{"formula": "SnGe", "sg": "P63mc", "xc": "PBEsol", "remark": "doubtful: it includes the strain energy of another functional's geometry", "energy relative to the R-3m structure [meV/atom]": -46.48}
{"formula": "Sc3AlB2N6", "sg": "Amm2", "xc": "rev-vdW-DF2", "density [g/cm³]": 3.227, "mean distance to the nearest neighbour [Å]": 1.711, "lattice constant a [Å]": 5.379, "lattice constant b [Å]": 2.897, "lattice constant c [Å]": 17.66, "mean distance from the Sc site to its 3 nearest neighbours [Å]": 2.026}
{"formula": "MnFe6Pd", "sg": "P4/mmm, No. 123", "xc": "r2SCAN", "net magnetic moment [μB/atom]": 2.62}
{"formula": "alpha-PbO2-type TiO2", "case": "+1.6% [001] uniaxial strain, lateral dimensions fixed", "xc": "PBE", "remark": "without LO-TO splitting", "highest zone-center phonon frequency [cm-1]": 771, "observed": "unstrained TiO2 (rutile, P42/mnm): highest zone-centre phonon 826 cm⁻¹ (B2g, highest Raman-active mode)"}
{"formula": "CuFe7C2", "sg": "P4/mmm, No. 123", "xc": "PBEsol", "density of states at the Fermi level [states/eV per atom]": 0.536, "spin polarisation near the Fermi level [%]": -31.23, "largest spin moment on one atom [μB]": 2.979}
{"formula": "ZnSnS3", "sg": "P3m1, No. 156", "case": "P3m1 before relaxation", "xc": "PBE+D3(BJ)", "volume [Å³/atom]": 22.2}
{"formula": "zincblende Si0.5Ge0.5", "sg": "F-43m, No. 216", "case": "biaxially strained by +1% in the (001) plane", "xc": "GW (G0W0@LDA)", "theoretical band gap [eV]": 0.80, "observed": "Si0.5Ge0.5 (alloy, amorphous): optical gap 1.43 eV (film, hydrogenated a-Si,Ge:H, about 50 at.% Ge, magnetron sputtered, Tauc plot)"}
{"formula": "Ta5VN6", "sg": "P-62m, No. 189", "xc": "PBEsol", "volume [Å³/atom]": 10.9}
{"formula": "WNb", "sg": "Pm-3m, No. 221", "case": "cell parameters taken from WMo", "xc": "PBEsol", "remark": "without LO-TO splitting", "highest zone-center phonon frequency [cm-1]": 261}
{"formula": "LaCu2", "sg": "P6/mmm", "case": "at 2 GPa", "xc": "PBE", "lattice constant a [Å]": 4.322, "lattice constant c [Å]": 3.777, "density [g/cm³]": 7.227, "mean distance to the nearest neighbour [Å]": 2.707, "shortest distance from La to its first shell of neighbours [Å]": 3.130, "longest distance from La to its first shell of neighbours [Å]": 3.130, "observed": "LaCu2 (P6/mmm) at ambient pressure: a = 4.346, c = 3.807 Å (diffraction)"}
{"formula": "cubic perovskite CsSrF3", "xc": "PBEsol", "remark": "doubtful", "hole mass (harmonic mean over directions) [m_e]": 1.557}
{"formula": "Pb3SnHf2O9", "sg": "P4/mmm, No. 123", "xc": "AM05", "remark": "doubtful", "mean electron effective mass [m_e]": 0.28}
{"formula": "SnPtS2Se2", "sg": "Pm, No. 6", "case": "biaxially strained by +1.5% in the (001) plane", "xc": "PBE+D3(BJ)", "energy relative to the unstrained cell [meV/atom]": 4.073, "mean in-plane stress, positive in tension [GPa]": 1.967}
{"formula": "ordered Ga0.5Al0.5P", "sg": "P3m1, No. 156", "case": "uniaxial [0001] strain of -0.5%", "xc": "r2SCAN", "mean electron effective mass [m_e]": 0.29}
{"formula": "Ta4ZrN5", "sg": "P-6m2, No. 187", "xc": "PBEsol", "volume [Å³/atom]": 10.9}
{"formula": "PtAu", "sg": "P-6m2, No. 187", "xc": "revPBE", "remark": "doubtful", "density of states within about 0.2 eV of the Fermi level [states/eV per atom]": 0.535}